OFR2 run on triclinic AlPSSe3 (P1, triclinic) finished: mean electron mass = 0.64 m_e
optB88-vdW run on rhombohedral La6BiSe12 (R-3, rhombohedral) finished: density of states within about 0.4 eV of the Fermi level = 0.394 states/eV per atom
PET-OMat-S (machine-learned potential) run on Ta2V3Al (R-3m) finished: volume = 15 Å³/atom
PBEsol run on NiTi (P21/m) (remark: doubtful: it relaxed to a cell whose proportions differ from the given one's by over 8%) finished: volume = 13 Å³/atom; vs experiment: volume 13.73 Å³/atom (diffraction)
MACE-MPA-0 (machine-learned potential) run on rhombohedral La2NCl (R-3m, rhombohedral) finished: bulk modulus = 63 GPa
r²SCAN-L run on GaAl2N2P (P3m1), -1.5% uniaxial strain along [11-20] finished: density of states within about 0.2 eV of the Fermi level = 0.065 states/eV per atom
PBEsol run on monoclinic La4HfZr3Ge4 (C2/m, monoclinic) finished: energy of formation = -0.7 eV/atom
PBEsol run on cubic VFeSb finished: lattice constant a = 5.722 Å, density = 8.102 g/cm³, mean distance to the nearest neighbour = 2.478 Å; vs experiment: a = 5.823 Å (MgAgAs type (half-Heusler))
HSE12s run on CaPtP (P-6m2) finished: density of states within about 0.2 eV of the Fermi level = 0.325 states/eV per atom, mean Fermi velocity = 8.419 10⁵ m/s
LDA run on orthorhombic ZnPt2In (Cmcm, orthorhombic) finished: density of states within about 0.2 eV of the Fermi level = 0.248 states/eV per atom
r2SCAN run on rhombohedral Cs3PS3 (R3m, rhombohedral) finished: calculated band gap = 2.8 eV
PBEsol run on tetragonal Pt2NiGa (P4/mmm, tetragonal) finished: density of states within about 0.2 eV of the Fermi level = 0.806 states/eV per atom, mean Fermi velocity = 2.914 10⁵ m/s, spin polarisation near the Fermi level = -10.45 %, shear modulus (Hill average) = 88.38 GPa, Young's modulus (Hill average) = 234.9 GPa, elastic constant C11 = 327.7 GPa
PBEsol+SOC run on ZrVRu2 (Fm-3m) finished: density of states within about 0.2 eV of the Fermi level = 1.286 states/eV per atom, mean Fermi velocity = 2.238 10⁵ m/s
SevenNet-0 (machine-learned potential) run on tetragonal Ba3MgN2O (P4/mmm, tetragonal) finished: shear modulus (Hill average) = 23.06 GPa, Young's modulus (Hill average) = 60.54 GPa, elastic constant C11 = 70.35 GPa, elastic constant C12 = 39.02 GPa, elastic constant C13 = 42.54 GPa, elastic constant C33 = 104.9 GPa
PBEsol+D3 run on trigonal BeSe (P-3m1, trigonal) finished: calculated band gap = 4.0 eV; vs experiment: BeSe (adamantine, F-43m): band gap 4.3 eV (300 K)
MACE-MPA-0 (machine-learned potential) run on tetragonal BaCuIn5 (P4/mmm, tetragonal) finished: elastic constant C44 = 15.07 GPa, Poisson's ratio (Hill average) = 0.286, longitudinal speed of sound in a polycrystal = 2.993 km/s, transverse speed of sound in a polycrystal = 1.637 km/s, elastic Debye temperature = 181.0 K
r2SCAN run on tetragonal TaTiCo6 (P4/mmm, tetragonal) finished: calculated band gap = 0.0 eV
PBEsol run on K2AgYI6 (R3) finished: hole mass (harmonic mean over directions) = 0.705 m_e, shear modulus (Hill average) = 4.39 GPa, Young's modulus (Hill average) = 12.27 GPa, elastic constant C11 = 29.90 GPa, elastic constant C12 = 21.28 GPa
r2SCAN run on BaSb2B2O7 (R32) finished: energy of formation = -2.3 eV/atom
optB86b-vdW run on GaSb, biaxial ε∥ = +1.6%, (111) plane finished: volume = 30 Å³/atom
AM05 run on trigonal Ti3Zn2Ga (P-3m1, trigonal), keeping the Sc3Zn2Ga lattice finished: density of states within about 0.2 eV of the Fermi level = 1.093 states/eV per atom
HSE06 run on monoclinic InGeBi (Cm, monoclinic) finished: density of states within about 0.4 eV of the Fermi level = 0.450 states/eV per atom
MS2 run on Zr3PdCu2Al3 (P-62m) finished: volume = 17 Å³/atom
PET-OMat-S+D3(BJ) (machine-learned potential) run on bulk Janus 3R-MoSSe finished: lowest optical phonon at the zone centre (negative if imaginary) = 205.7 cm⁻¹